Computed values

compound  symmetry  case  experiment  functional  result
WSSe  R3m, No. 160  -  -  PBE+D3(BJ)  mean atomic volume 18.5 Å3/atom
Li2Na2OSe  R3m, No. 160  -  -  PBEsol  mean atomic volume 16.5 Å3/atom
LaScO3  P-3m1  -  -  PBEsol  me* 1.65 m_e
intermetallic Co11Pd3  P3m1, No. 156  biaxial ε∥ = +1.2%, (0001) plane  -  MACE-MPA-0 (machine-learned potential)  mean atomic volume 12.2 Å3/atom
alpha-gallium  -  uniaxial strain ε = +2% along [010]  -  PBEsol  electronic density of states near the Fermi level (within about 0.2 eV) 0.209 states/eV per atom; mean Fermi velocity ⟨vF⟩ 8.039 10⁵ m/s; elastic strain energy 2.670 meV atom⁻¹; stress along the uniaxial loading direction (positive for tension) 2.210 GPa
orthorhombic tridymite (silica)  C222_1, No. 20  biaxial ε∥ = -2%, (001) plane  -  PBEsol  maximum first-shell bond length around oxygen 1.622 Å; out-of-plane strain ε⊥ for the (001) orientation 0.072 %
ScInN2 (scandium indium nitride)  P3m1, No. 156  under 5 GPa  -  PBE  mean atomic volume 14.7 Å3/atom
trigonal Te  P3121  -  volume = 33.94 Å³/atom (diffraction)  r2SCAN+D3(BJ)  mean atomic volume 34.2 Å3/atom